formula & space group & functional & remark & result & measured \\
\hline
ReScRb2O6 & Fm-3m & r2SCAN, of the electrons alone, at long wavelengths & - & RI 2.268; double refraction 0.000 & - \\
NaSn2Br5 & C2/c & DD-r2SCANH with spin-orbit coupling & - & lowest direct band-to-band transition energy minus band gap in DD-r2SCANH 0.09 eV & - \\
TiZnAg2S4 & I-4 & r2SCAN+rVV10 & without LO-TO splitting & highest-frequency Γ mode without LO–TO splitting 410 cm^-1 & - \\
CaYO4B & R32 & DFT-r2SCAN & - & calculated density 3.88 g/cm3; atomization energy per atom 6.72 eV atom⁻¹ & - \\
ZrVO7P & R-3 & DFT-r2SCAN & - & net spin moment 0.00 μB per atom & - \\
Sb2TeSe2 & Cm & rev-vdW-DF2 & - & atomic volume 29.4 A^3/atom & Sb2TeSe2 (R3m): volume 28.79 Å³/atom (diffraction) \\
Ru2NdSi2 & I4/mmm & PBEsol, fully quasi-harmonic & - & fully quasi-harmonic average linear thermal expansivity at 300 K using the PBEsol functional 7.2 ×10⁻⁶ K⁻¹ & - \\
Sb2AsS2 & C2/m & r2SCAN+rVV10 & - & net spin moment 0.00 μB per atom & - \\